Calculated properties

Compound & Symmetry & Method & Atomic volume [A^3/atom] & measured \\
\hline
inverse spinel nickel manganite & Imma, #74 & DFT-r2SCAN & 10.4 & NiMn2O4 (Fd-3m): volume 10.77 Å³/atom (diffraction) \\
Tb2PdAl3 & R-3m & DFT-PBE & 19.8 & - \\